Computed values

silver tetracyanoborate in P-43m, As dopant on a N site (AsN), 1 out of 16 / r²SCAN / a-axis lattice constant: 5.801 Å / average distance from the dopant site to its nearest neighbor: 1.646 Å / change in average atomic volume: 3.022 %
ordered Sc0.125Ga0.5Al0.375N in Cm, neutral Ga vacancy defect (VGa) (site 4 of 4), 32-atom supercell, referenced to the pure elements / r²SCAN / E_form: 7.47 eV
Co1 Pt1 Si1(110) surface in F-43m, 3.9 Å thick film / MACE-MPA-0 (machine-learned potential) / E_surf: 1.70 J m-2
CaNbO3 in Pnma, (100) surface, 5.6 Å film / SevenNet-0 (machine-learned potential) / E_surf: 0.84 J m-2
β-yttrium pyrosilicate in C2/m, Re dopant on a Si site (ReSi), 1 out of 6 / HISS / theoretical electronic gap between occupied and empty levels: 3.124 eV / M_tot per cell: 1 μ_B / maximum local spin moment: 0.530 μ_B
La2Zn3Ag5 in C2 / GGA-PBEsol / average DOS within approximately ±0.4 eV of the Fermi level: 0.633 states/eV per atom
A15 V3Ge in Pm-3n, Re substituting for V, 1 in 24 / MACE-MPA-0 (machine-learned potential) / ΔE_sub: 0.25 eV
Ba2SeTe in R-3m, (11-20) surface, 19.0 Å film / LDA / ionization potential: 4.17 eV
Hf1 Nb2 Ta2, (0001)-cut slab, thickness: approx. 10 Å, indexing: ordered cell, substitution: Ti for outermost Ta / LDA+SOC / average DOS within approximately ±0.2 eV of the Fermi level: 1.770 states/eV per atom / maximum local spin moment: 0.000 μ_B
ordered CdS0.2Se0.2Te0.6 in Cm, neutral Se interstitial (Se_i), 30-atom supercell / r²SCAN / largest displacement magnitude among host-lattice atoms: 1.161 Å
Co1 Mn3(110) surface in P4/mmm, 5.9 Å thick film / GGA-PBEsol (remark: doubtful) / average DOS within approximately ±0.2 eV of the Fermi level: 0.878 states/eV per atom / spin polarisation of the electronic states near the Fermi level: 3.53 % / maximum local spin moment: 3.018 μ_B
Cl2 H2 Mn1 O1(100) surface in Pnma, 13.3 Å thick film / PBEsol+DMFT / largest local d moment surviving at long times in the paramagnet: 4.881 μ_B / largest instantaneous d-electron local moment: 4.893 μ_B
Ag1 Ba1 in Pnma / GGA-PBEsol / E_f: -0.24 eV per atom
Te4 Ti5(101) surface in I4/m, 13.8 Å thick film / HSE / electron work function: 3.59 eV
pyrite-type zinc peroxide(110) surface, 5.2 Å thick film / mTASK / theoretical E_g: 2.58 eV [measured: ZnO2 (Pa-3): band gap = 4.6 eV (nanostructure, optical absorption)]
Be1 Te8 Zn7 in Amm2, Hg dopant on a Zn site (HgZn) (site 1 of 4), 1 out of 14 / MS-PBEl (remark: doubtful: it includes the strain energy of another functional's geometry) / ΔE_sub: 0.51 eV
Al6 Ga2 Sr1 in P4/mmm / HSE / average DOS within approximately ±0.4 eV of the Fermi level: 0.354 states/eV per atom
Cu6 Zn1(10-11) surface in R-3, 12.7 Å thick film / vdW-DF3-opt2 / electron work function: 4.65 eV
Sb2 Sc3 Te1 in C2/m / GGA-PBEsol (remark: doubtful: it relaxed to a cell whose proportions differ from the given one's by over 8%) / lowest q = 0 optical phonon frequency ν_opt (minus sign if imaginary): 59.88 cm⁻¹
Pu2O3 in P-3m1, neutral H interstitial, 30-atom cell / HSE / M_tot per cell: 59 μ_B / maximum local spin moment: 4.223 μ_B
Cu4 Ni2 Pd1 in P-1 / r²SCAN+rVV10 / average DOS within approximately ±0.4 eV of the Fermi level: 0.876 states/eV per atom
niobium in P63/mmc / HISS / average DOS within approximately ±0.4 eV of the Fermi level: 0.554 states/eV per atom
Bi2 La1 Y1(11-20) surface in R-3m, 11.3 Å thick film / r²SCAN+SOC / electron work function: 3.52 eV
Ca1 Sn2(11-20) surface in R-3m, 8.8 Å thick film / GGA-PBEsol / E_surf: 0.81 J m-2